Computed values

Q: What does r²SCAN give for SrCuO2 (Cmcm) (-3.6% uniaxial strain along [001])?
A: The calculated electronic band gap is 0.00 eV.
Measurements on unstrained SrCuO2 (Cmcm) find a band gap of 1.42 eV (single crystal, 300 K, polarized absorption).

Q: What does r²SCAN give for tantalum digermanide (Pnma, no. 62) ([100] axis strained uniaxially by +1.5%)?
A: The maximum first-shell bond length around tantalum is 2.906 angstrom and the mean lateral strain ε_lat is -0.380 %.

Q: What does rev-vdW-DF2 give for B1 N2 Sc1 (C2/m, no. 12)?
A: The N(E) within ~0.2 eV of EF is 0.106 states/eV per atom.

Task: estimate the SevenNet-l3i5 (machine-learned potential) result for Ir6 Nb1 Ti5 (Immm, no. 71).
Answer: bulk modulus 233 GPa

Task: estimate the HSE result for La1 Na1 O6 Zr2 (R3, no. 146) ([1-100] axis strained uniaxially by -0.75%).
Answer: mean lateral strain ε_lat 0.244 %

Task: estimate the HSE12 result for scandium monophosphide (P-6m2, no. 187).
Answer: calculated electronic band gap 0.00 eV
Experiment gives ScP (Fm-3m) a band gap of 1.1 eV.

Q: What does LC-ωPBE give for Bi2 O8 Sb1 Ta1 (P2/c, no. 13)?
A: The calculated electronic band gap is 8.86 eV.

Task: estimate the SOGGA11 result for Co1 Pt2 Si4 W2 (P3m1, no. 156).
Answer: volume 16.1 Å³/atom

Task: estimate the B1WC result for Li2 Mg1 S4 Si1 (I-4, no. 82) ((001) biaxial strain, ε∥ = +2%, ε⊥ = 0).
Answer: calculated electronic band gap 4.50 eV

Task: estimate the rigid-ion Morse (force field) result for modified spinel zinc orthosilicate ((001)-plane biaxial strain: -1.5%).
Answer: elastic strain energy 4.553 meV/atom and average in-plane normal stress (+ tensile, − compressive) -5.229 GPa

Task: estimate the HSE result for Sr2PdAl (R3m).
Answer: formation enthalpy -0.53 eV per atom

Task: estimate the rMS-RPBEl result for Ca1 Ge1 H6 (R-3, no. 148).
Answer: volume 11.4 Å³/atom

Task: estimate the B3PW91 result for C11H13ClN2O (P-1, no. 2) ([100] axis strained uniaxially by +0.5%).
Answer: calculated Eg (direct) 4.569 eV

Task: estimate the MACE-MPA-0 (machine-learned potential) result for Cd2Al2O5 (R3m).
Answer: bulk modulus 136 GPa

Q: What does HSE give for Hg2Zn3S5 (R3m)?
A: The volume is 22.3 Å³/atom.

Task: estimate the HSE06@PBE result for As2 O8 Sr3 (R-3m, no. 166).
Answer: calculated electronic band gap 6.05 eV